Computed values

half-Heusler YPtSb by PBE -> longitudinal wave speed c$_L$ in a polycrystal 4.131 km/s, polycrystalline transverse sound velocity 2.249 km/s, θ$_D$ from the mean sound velocity 258.3 K [observed: longitudinal speed of sound = 4.409 km/s (polycrystal, 92.4% dense, ultrasonic pulse echo), transverse speed of sound = 2.512 km/s (polycrystal, 92.4% dense, ultrasonic pulse echo), Debye temperature = 283 K (polycrystal, 92.4% dense, from elastic constants, from ultrasonic pulse-echo speeds of sound)]
BSb [F$\bar{4}$3m] by AM05 -> longitudinal wave speed c$_L$ in a polycrystal 5.990 km/s, polycrystalline transverse sound velocity 3.752 km/s, θ$_D$ from the mean sound velocity 470.2 K
SnGeSi$_{10}$ [Pm] by GFN1-xTB (tight binding) -> longitudinal wave speed c$_L$ in a polycrystal 6.915 km/s, polycrystalline transverse sound velocity 3.788 km/s, θ$_D$ from the mean sound velocity 443.3 K
cuprite-type Ag$_2$O by PBE (remark: doubtful) -> longitudinal wave speed c$_L$ in a polycrystal 3.218 km/s, polycrystalline transverse sound velocity 0.380 km/s, θ$_D$ from the mean sound velocity 48.86 K [observed: Debye temperature = 90 K]
NaH [Fm-3m] by PBEsol+D3 -> longitudinal wave speed c$_L$ in a polycrystal 5.840 km/s, polycrystalline transverse sound velocity 3.746 km/s, θ$_D$ from the mean sound velocity 517.5 K
MgCdGe2P4 [I-4] by PBEsol+D3 -> longitudinal wave speed c$_L$ in a polycrystal 5.555 km/s, polycrystalline transverse sound velocity 2.924 km/s, θ$_D$ from the mean sound velocity 347.7 K
AlAs by PET-MAD-S 1.6 (machine-learned potential) -> longitudinal wave speed c$_L$ in a polycrystal 5.740 km/s, polycrystalline transverse sound velocity 3.295 km/s, θ$_D$ from the mean sound velocity 383.6 K [observed: longitudinal speed of sound = 5.7 km/s (approximate, derived from GaAs/AlAs superlattice line frequencies with elastic model, along growth axis, Raman folded acoustic phonons), Debye temperature = 416 K (single crystal)]
AlIn3P2AsSb [Cm] by PET-OMAD-S (machine-learned potential) -> longitudinal wave speed c$_L$ in a polycrystal 4.349 km/s, polycrystalline transverse sound velocity 2.316 km/s, θ$_D$ from the mean sound velocity 257.3 K
zinc-blende CuCl [F-43m] by GFN1-xTB (tight binding) -> longitudinal wave speed c$_L$ in a polycrystal 4.411 km/s, polycrystalline transverse sound velocity 1.792 km/s, θ$_D$ from the mean sound velocity 219.3 K [observed: longitudinal speed of sound = 3.512 km/s (zincblende, Hill average from single-crystal stiffnesses, ultrasonic pulse), transverse speed of sound = 1.456 km/s (zincblende, Hill average from single-crystal stiffnesses, ultrasonic pulse), Debye temperature = 179 K]
Li4Al3GaC4 [P-43m] by PBEsol -> longitudinal wave speed c$_L$ in a polycrystal 9.893 km/s, polycrystalline transverse sound velocity 6.501 km/s, θ$_D$ from the mean sound velocity 989.9 K
Cu$_3$AgBr$_4$ [P$\bar{4}$3m] by PBEsol -> longitudinal wave speed c$_L$ in a polycrystal 3.331 km/s
Zn$_2$SiGeAs$_4$ [I$\bar{4}$] by PBE -> longitudinal wave speed c$_L$ in a polycrystal 4.922 km/s, polycrystalline transverse sound velocity 2.871 km/s, θ$_D$ from the mean sound velocity 334.1 K